Calculated properties

## Al₂NP (112̄0) [P3m1, #156], 3.4 Å film
vdW-DF-C09 results
theoretical smallest direct gap: 2.709 eV

## gallium(II) telluride [R3m, #160], nanosheet, 2 layers
HSE06@PBE results
theoretical smallest direct gap: 1.901 eV
experimental value: GaTe (P63/mmc): smallest direct gap = 1.45 eV (film, optical transmission)

## W2SSe3 [P2/m]
LDA results
theoretical smallest direct gap: 1.093 eV

## zinc metastannate (001) [C2/m, #12], 7.6 Å film
WC results
theoretical smallest direct gap: 1.659 eV
experimental value: bulk ZnSnO3 (R-3): band gap = 3.7 eV (powder, optical absorption)

## Ge₃SSeTe (010) [Cm, #8], 6.0 Å film
PW91 results
theoretical smallest direct gap: 0.860 eV

## tantala (010) [Cmmm, #65], 19.5 Å film
PBE0@PBE results
theoretical smallest direct gap: 4.444 eV
experimental value: bulk Ta2O5 (Amm2): band gap = 4.0 eV (powder, diffuse reflectance)

## PbSnS2 [R-3m], (10-10) surface, 4.8 Å film
HSE06@PBE results
theoretical smallest direct gap: 1.426 eV

## wurtzite AlP [P63mc], (10-10) surface, 10.0 Å film
PBE+D3(BJ) results
theoretical smallest direct gap: 1.939 eV
experimental value: bulk AlP (F-43m): smallest direct gap = 3.62 eV (experimental value from Madelung's handbook)